DFT results

Task: estimate the PET-OMAD-S (machine-learned potential) result for Ta2PtAl5 (P4/mmm).
Answer: volume 15.8 Å³ per atom

Task: estimate the PET-OMAD-S (machine-learned potential) result for InAlN2 (R3m) (-1.6% biaxial strain in the (0001) plane).
Answer: volume 12.6 Å³ per atom

Q: What does PET-OMAD-S (machine-learned potential) give for CdZnO2 (P3m1)?
A: The volume is 13.8 Å³ per atom.

Measurements on unstrained Ti2Pd (I4/mmm) find a volume of 16.00 Å³/atom (diffraction).
Task: estimate the DFT (PBEsol) result for MoSi2-type Ti2Pd (I4/mmm) (+1.5% biaxial strain in the (001) plane).
Answer: volume 15.7 Å³ per atom

As measured, VP (P63/mmc) has a volume of 13.62 Å³/atom (diffraction).
Task: estimate the PET-MAD-S 1.6 (machine-learned potential) result for NiAs-type VP (P63/mmc).
Answer: volume 13.3 Å³ per atom

Experiment gives TaB2 (P6/mmm) a volume of 8.98 Å³/atom (diffraction).
Q: What does PET-OMAD-S (machine-learned potential) give for AlB2-type tantalum diboride (P6/mmm)?
A: The volume is 9.0 Å³ per atom.

Q: What does SevenNet-l3i5+D3(BJ) (machine-learned potential) give for InGaN2 (P-4m2) (+1% biaxial strain in the (110) plane)?
A: The volume is 13.6 Å³ per atom.

Task: estimate the DFT (LDA) result for Mg4TlAg3 (Im-3m).
Answer: volume 18.1 Å³ per atom

Measurements on CdSe (P63mc) find a volume of 28.05 Å³/atom (diffraction).
Task: estimate the revTPSS result for zinc-blende CdSe (F-43m).
Answer: volume 29.1 Å³ per atom

Q: What does DFT (LDA) give for lithium barium fluoride (Pm-3m) (+1% uniaxial strain along [001])?
A: The volume is 11.9 Å³ per atom.

As measured, K (Im-3m) has a volume of 71.77 Å³/atom (66 K, diffraction).
Task: estimate the DFT (LDA) result for bcc potassium.
Answer: volume 63.6 Å³ per atom

In the lab, Na (Im-3m) at ambient pressure shows a volume of 37.71 Å³/atom (5 K, diffraction).
Q: What does DFT (PBEsol) give for Na (Im-3m) (at 4 GPa)?
A: The volume is 27.0 Å³ per atom.

Q: What does DFT (PBEsol) give for Hf2Cd (I4/mmm)?
A: The volume is 20.9 Å³ per atom.

Q: What does Stillinger-Weber (force field) give for CdZnSe2 (P-4m2) (-2% uniaxial strain along [001])?
A: The volume is 24.9 Å³ per atom.

Measurements on LuBO3 (R-3c) find a volume of 11.31 Å³/atom (diffraction).
Q: What does DFT (r2SCAN) give for calcite LuBO3 (R-3c)?
A: The volume is 11.3 Å³ per atom.

When BAsO4 (I-4) is measured, the volume is 11.26 Å³/atom (diffraction).
Task: estimate the DFT (LDA) result for cristobalite-type BAsO4 (I-4).
Answer: volume 11.1 Å³ per atom

As measured, BaSi (Cmcm) has a volume of 30.97 Å³/atom (diffraction).
Task: estimate the DFT (PBE) result for barium monosilicide (Cmcm).
Answer: volume 31.5 Å³ per atom

Measurements on unstrained Ti (P63/mmc) find a volume of 17.64 Å³/atom (diffraction).
Q: What does DFT (PBE) give for Ti (Fm-3m) (-0.8% biaxial strain in the (111) plane)?
A: The volume is 17.2 Å³ per atom.

Q: What does PET-MAD-S 1.6 (machine-learned potential) give for CsCl-type ScMg?
A: The volume is 23.4 Å³ per atom.

Experiment gives unstrained AlSb (F-43m) a volume of 28.86 Å³/atom (diffraction).
Task: estimate the PET-OMat-S (machine-learned potential) result for B3 aluminum antimonide (+1.5% biaxial strain in the (001) plane).
Answer: volume 30.7 Å³ per atom

Task: estimate the PET-OMat-S (machine-learned potential) result for RhPtIr2 (P4/mmm).
Answer: volume 15.0 Å³ per atom

Task: estimate the PET-OMAD-S (machine-learned potential) result for Sn4Te3Se (Pm-3m).
Answer: volume 30.0 Å³ per atom

Task: estimate the PBE+D3(BJ) result for MgZn2O3 (I-4m2) (+1.5% uniaxial strain along [001]).
Answer: volume 12.1 Å³ per atom

Task: estimate the DFT (PBEsol) result for Ga2AlAs3 (I-4m2).
Answer: volume 23.0 Å³ per atom